DFT results

Task: estimate the PET-OMAD-S (machine-learned potential) result for Nb2Ta2HfC5 (Cm, No. 8) ((001) in-plane biaxial strain of +0.8%).
Answer: V/N 11 Å³/atom

Task: estimate the DFT (PBE) result for AlInGe (P63/mmc, No. 194) (pressure: 8 GPa).
Answer: V/N 19 Å³/atom

Task: estimate the RPBE result for Ti2Sr2Sb2OF2 (I4/mmm, No. 139) ((001) in-plane biaxial strain of +0.5%).
Answer: V/N 21 Å³/atom

Task: estimate the PET-OMat-S (machine-learned potential) result for BiNaSe2 (Fd-3m, No. 227).
Answer: V/N 28 Å³/atom

Q: What does PET-OMAD-S (machine-learned potential) give for Al2YSc4N7 (R3m, No. 160) (pressure: 16 GPa)?
A: The V/N is 10 Å³/atom.

Q: What does DFT (PBEsol) give for HfAl2PbO6 (P4/mmm, No. 123) (pressure: 6 GPa)?
A: The V/N is 10 Å³/atom.

Experimentally, BaTiO3 (R3m) has a volume of 12.85 Å³/atom (diffraction).
Task: estimate the DFT (PBE) result for BaTiO3 (barium titanate) (I4/m, No. 87).
Answer: V/N 16 Å³/atom

Task: estimate the PBE+D3(BJ) result for W3MoS2Se6 (P3m1).
Answer: V/N 19 Å³/atom